InBPAs in P3m1, no. 156, Sn<sub>As</sub> center, 1 of 9 replaced; DFT (PBEsol); length of lattice vector a: 3.711 Å; c: 6.437 Å; doped-site bond distance d<sub>avg</sub>, averaged over the 3 nearest neighbours: 2.355 Å; volume change per atom: 0.653 %
Bi<sub>2</sub>O<sub>2</sub>Se in Fmmm, no. 69; r2SCAN meta-GGA; atomic volume: 19 A^3/atom; vs lab value: Bi2O2Se (I4/mmm): volume = 18.49 Å³/atom (diffraction)
La2BiO2 in I4/mmm, (100) surface, 4.1 Å film; RPBE+D3; electron work function: 3.4 eV
AlN in F-43m, no. 216, (110) surface plane, d<sub>slab</sub> = 7.8 Å; WC; VBM depth below vacuum: 5.5 eV; vs lab value: AlN (P63mc): ionisation energy = 9.5 eV (air-exposed epitaxial film, unchanged after sputter and anneal, synchrotron ARUPS)